First-principles data

| Formula | Symmetry | System | experiment | Method | Remark | Result |
|---|---|---|---|---|---|---|
| InNi2Sn | P4/mmm | - | - | PET-OMat-S (machine-learned potential) | without LO-TO splitting | highest Γ-point phonon frequency 185 1/cm |
| Hf6TaNbAl4 | C2/m | - | - | rev-vdW-DF2 | doubtful: it includes the strain energy of another functional's geometry | energy relative to the composition-weighted average of Hf3NbAl2 and Hf3TaAl2 in their P-3m1 forms 0.052 meV per atom |
| HfSiO4 | I4_1/amd | +2% biaxial strain in the (100) plane | - | WC | - | E_strain 14.19 meV per atom; direction-averaged in-plane stress σip (positive for tension) 10.25 GPa |
| Pb2SnO4 | P1 | +1.5% biaxial strain in the (001) plane | - | DFT-LDA | - | cell volume per atom 17 Å³ per atom |
| NbTi2ZrGe2 | P4mm | - | - | HISS | - | theoretical E_gap 0.0 eV |
| oP10-CrB4 | - | - | CrB4 (Immm): volume 7.48 Å³/atom (293 K, diffraction) | PET-OMat-S (machine-learned potential) | - | cell volume per atom 7 Å³ per atom |
| RbCsTe | F-43m | - | - | PET-MAD-S 1.6 (machine-learned potential) | - | longitudinal wave velocity of the polycrystalline aggregate 2.390 km/s; transverse acoustic velocity vT in polycrystalline form 1.316 km/s; Debye temperature (elastic) 114.3 K |
| PbGe3Si | Imm2 | - | - | HSE06 hybrid DFT | - | cell volume per atom 25 Å³ per atom |
| LiKTe | Pnma | - | LiKTe (P4/nmm): volume 30.12 Å³/atom (diffraction) | PET-OMat-S (machine-learned potential) | - | cell volume per atom 30 Å³ per atom |
| LiBC4N4 | P-43m | - | - | DFT (PBEsol) | - | lowest optical-branch frequency at the BZ center (negative for an imaginary mode) 72.52 1/cm; relative permittivity εr (electronic contribution, averaged over directions) 2.187; isotropically averaged refractive index n(λ → ∞) 1.479; extraordinary minus ordinary refractive index 0.000 |
| La2YFe2RuSi6 | C2/m | - | - | HSE06 hybrid DFT | - | electronic DOS in a window of about ±0.4 eV centered on the Fermi energy 0.527 states/eV per atom; maximum zone-centre phonon frequency ω_max of the modelled cell 427.6 1/cm; energy relative to the composition-weighted average of La2YFe3Si6 and La2YRu3Si6 in their C2/m forms 1.834 meV per atom |
| Mo2TiTa | Cmmm | - | - | optB88-vdW | doubtful: it includes the strain energy of another functional's geometry | heat of formation -0.1 eV per atom |